Computed values

PET-OMAD-S (machine-learned potential) gives hexagonal As1 Ba2 Cu2 P1 [P-6m2, no. 187] (+3% biaxial strain in the (10-10) plane) an E(ε) − E(0) of 14.80 meV/atom and a mean in-plane stress σ<sub>∥</sub> (positive = tensile) of 3.121 GPa.
r2SCAN predicts that orthorhombic Co1 Ni5 Si6 [Pmm2, no. 25] has a lowest zone-centre optic mode frequency (negative when imaginary) of 100.5 cm⁻¹.
LDA gives tiemannite (mercury(II) selenide) (+1.2% shear strain between [110] and [001]) an E(ε) − E(0) of 0.280 meV/atom and a shear stress of 0.269 GPa.
PBEsol predicts that tetragonal Ca2 Mo1 O8 Se1 [I-4, no. 82] (+1.8% shear strain between [110] and [001]) has an E(ε) − E(0) of 0.451 meV/atom and a shear stress of 0.642 GPa.
SevenNet-l3i5 (machine-learned potential) predicts that orthorhombic Hg4 Se4 Te1 Zn1 [Imm2, no. 44] has a volume of 30.5 Å3/atom.
WC gives Cs2CdAsH [P21/m] a calculated smallest direct gap of 1.448 eV.
PBEsol predicts that tetragonal Ni1 Pd1 Ru2 Sn4 Ta4 [I-4, no. 82] has a volume of 18.9 Å3/atom.
r2SCAN gives trigonal Li1 Na1 S4 Sc2 [P3m1, no. 156] (-1.5% biaxial strain in the (0001) plane) a hole conductivity effective mass (directional harmonic mean) of 0.527 m_e, an E(ε) − E(0) of 4.357 meV/atom and a mean in-plane stress σ<sub>∥</sub> (positive = tensile) of -2.425 GPa.
SevenNet-l3i5 (machine-learned potential) predicts that tetragonal La2 Pt3 Sn4 Zn1 [P-4m2, no. 115] (+3% biaxial strain in the (001) plane, other dimensions held) has an E(ε) − E(0) of 21.91 meV/atom and a mean in-plane stress σ<sub>∥</sub> (positive = tensile) of 4.706 GPa.
vdW-DF2 predicts that hexagonal P1 Pt1 Y1 [P-6m2, no. 187] has a ΔE<sub>f</sub> of -1.28 eV atom⁻¹.
As measured, CdTiO3 (Pm-3m) has a = 3.75 Å (diffraction). As measured, CdTiO3 (perovskite type, Pnma) has a density of 6.33 g/cm³ (X-ray cell volume). r2SCAN predicts that cubic perovskite cadmium metatitanate [Pm-3m, no. 221] has a ρ<sub>calc</sub> of 6.056 g/cm3, an average nearest-neighbor distance of 2.085 angstrom, an a-axis lattice constant of 3.851 angstrom and a min. NN distance for Cd of 2.723 angstrom.
HSE06 predicts that rhombohedral Ca4 Mg1 Te5 [R-3m, no. 166] has a calculated smallest direct gap of 3.194 eV.
When unstrained BaTiO3 (Pm-3m) is measured, the band gap is 3.41 eV (thermal gap from high-temperature equilibrium conductivity (above 600 C), conductivity minimum vs PO2). r2SCAN predicts that cubic BaTiO<sub>3</sub> (barium titanium oxide) [Pm-3m, no. 221] (on the lattice of BaTaO3) has a calculated VBM–CBM gap of 2.00 eV.
PBEsol predicts that tetragonal Co4 Ga3 Mo1 [I4/mmm, no. 139] has an average DOS within approximately ±0.2 eV of the Fermi level of 0.477 states/eV per atom, a spin polarisation near the Fermi level of 39.86 %, a largest local magnetic moment (spin contribution) of 0.759 μB, a magnetocrystalline anisotropy energy (positive for an easy axis) of 0.025 meV/atom, a magneto-crystalline anisotropy energy (MAE) per volume (positive values favour an easy axis) of 0.329 MJ/m³ and an orbital moment of the most magnetic element of 0.023 μB.
r2SCAN gives PbSbSe2I [C2/m] (at 6 GPa) a volume of 28.8 Å3/atom.
OFR2 gives L10 PtMn (remark: doubtful: the run may have ended in a false, metastable or unconverged electronic or spin state) an average DOS within approximately ±0.4 eV of the Fermi level of 0.466 states/eV per atom.
CAM-B3LYP+SOC predicts that triclinic C<sub>6</sub>H<sub>6</sub>In<sub>2</sub>F<sub>2</sub>Se<sub>4</sub> [P-1, no. 2] (at 1 GPa) has a calculated VBM–CBM gap of 6.49 eV.
M05 predicts that orthorhombic Mg1 S6 Zn5 [C222, no. 21] (-3% uniaxial strain along [001], other dimensions held) has a calculated VBM–CBM gap of 4.56 eV.
HSE12 predicts that orthorhombic Al1 O1 Zr3 [Cmcm, no. 63] (+1% biaxial strain in the (001) plane) has an average DOS within approximately ±0.2 eV of the Fermi level of 0.377 states/eV per atom, an E(ε) − E(0) of 2.793 meV/atom and a mean in-plane stress σ<sub>∥</sub> (positive = tensile) of 2.600 GPa.
HSE06 gives tetragonal Se1 Sn3 Te2 [I4/mmm, no. 139] (at 4 GPa) a calculated VBM–CBM gap of 0.00 eV.
HSE06 gives rhombohedral Pt2 Sn5 [R-3m, no. 166] a calculated VBM–CBM gap of 0.00 eV.
As measured, unstrained FeSi2 (beta-FeSi2, Cmce) has a smallest direct gap of 0.89 eV (single crystal, 80 K, photoconductivity). DSH predicts that FeSi2 [Cmce] (-3% biaxial strain in the (010) plane) has a calculated smallest direct gap of 1.605 eV.
PET-OMAD-S (machine-learned potential) gives triclinic Au1 Br3 Cl1 Ga1 [P1, no. 1] a lowest zone-centre optic mode frequency (negative when imaginary) of 20.62 cm⁻¹.
rev-vdW-DF2+SOC gives rhombohedral Br6 Cr1 Cu2 [R3, no. 146] an average DOS within approximately ±0.2 eV of the Fermi level of 0.949 states/eV per atom, a largest local magnetic moment (spin contribution) of 2.749 μB and a largest magnitude of the atomic orbital moment μ<sub>L</sub> of 0.018 μB.